DFT results

rhombohedral Bi₂CaO₆Ti (space group R3), Zn substitutional on Bi (3-fold site), 1 in 6
functional: DFT-r2SCAN
net spin moment of the cell: 1 μB
largest spin moment on one atom: 0.207 μB

ReSeTe, 2D sheet
functional: DFT-PBEsol
ionization potential: 4.85 eV

orthorhombic ordered In₀.₂₅Al₀.₅Ga₀.₂₅As₀.₅P₀.₅ (space group Pmm2)
functional: DFT-r2SCAN
volume: 22.8 Å³ per atom

tetragonal LuO₈ScV₂ (space group I4̄)
functional: DFT-r2SCAN
remark: doubtful
mean electron effective mass: 2.88 electron masses

monoclinic AsCs₂Tl (space group P2₁/m), Hg substitutional on Tl, 12.5% Hg
functional: DFT-PBEsol
calculated gap between filled and empty levels: 0.000 eV

D03 Fe₃Ga
functional: DFT (LDA)
density of states within about 0.4 eV of the Fermi level: 0.911 states/eV per atom
spin polarisation near the Fermi level: -35.84 %
largest spin moment on one atom: 2.447 μB
lab value: ordered moment = 2.18 μB (for Fe, 298 K, site D)

trigonal Be₈OSe₇ (space group P3m1)
functional: DFT-PBEsol
formation energy: -0.93 eV per atom

tetragonal MgScY₂ (space group P4mm), neutral Mg antisite on the Sc site, 32-atom cell
functional: HISS
density of states within about 0.4 eV of the Fermi level: 0.954 states/eV per atom

YPdBC (space group P4/nmm), (100) surface, 7.4 Å film
functional: BEEF-vdW
density of states within about 0.2 eV of the Fermi level: 0.269 states/eV per atom

monoclinic InLa₈Mg₂(001) (space group C2/m), 15.2 Å film
functional: r2SCAN+SOC
surface energy: 0.92 J/m²

monoclinic BiSbSeTe₂ (space group Cm), 2D sheet, 1 layer
functional: DFT (LDA)
calculated smallest direct gap: 0.976 eV

cubic Te (space group Pm3̄m)
functional: DFT-PBEsol
volume: 31.3 Å³ per atom
lab value: Te (P3221): volume = 33.77 Å³/atom (diffraction)